We ran HSE06 on a neutral Nb monovacancy (V_Nb) in Nb3Ru intermetallic (No. 223) (supercell size: 32 atoms, chemical potential limit: Ru-rich) (remark: doubtful: it includes the strain energy of another functional's geometry) and found that its formation energy E_f is 3.50 eV.
We ran HISS on the ordered Cd0.2Zn0.8S(100) surface (No. 44) (film thickness 7.7 Å) and found that its computed band gap Eg is 3.83 eV. Measurements on Cd0.2Zn0.8S (alloy, F-43m) find a band gap of 3.25 eV (film, 190 nm, optical absorption).
We ran r²SCAN+SOC on a neutral Ag-on-Pt antisite defect (Ag_Pt) in Sc3Pt2Ag3 intermetallic (No. 157) (pure-element reservoirs, 24-atom supercell) (remark: doubtful: it includes the strain energy of another functional's geometry) and found that its formation energy E_f is 1.97 eV.
When the (110) surface of Ca2Cr3O8 (C2/m) (5.1 Å film) is calculated with r2SCAN (remark: doubtful: it includes the strain energy of another functional's geometry), the surface energy σ is 0.71 J/m².
We ran PET-OMAD-S (machine-learned potential) on the (001) facet of YRh4Ge2 (yttrium rhodium germanide) (No. 136) (film thickness 3.8 Å) and found that its surface energy σ is 1.86 J/m².
We ran MACE-MPA-0 (machine-learned potential) on Ru4Co3Au2 intermetallic (No. 42) (remark: not the ground state) and found that its formation energy from the elements is 0.26 eV per atom.
We ran PET-MAD-S 1.6 (machine-learned potential) on BaAg2Ge2 (barium silver germanide) (No. 69) and found that its mean atomic volume is 22.8 Å^3/atom. Measurements on BaAg2Ge2 (I4/mmm) find a volume of 22.42 Å³/atom (diffraction).
When a neutral O interstitial (O_i) in B2 ZrZn (supercell of 32 atoms) is calculated with r2SCAN, the density of states within about 0.4 eV of the Fermi energy is 0.428 states/eV per atom.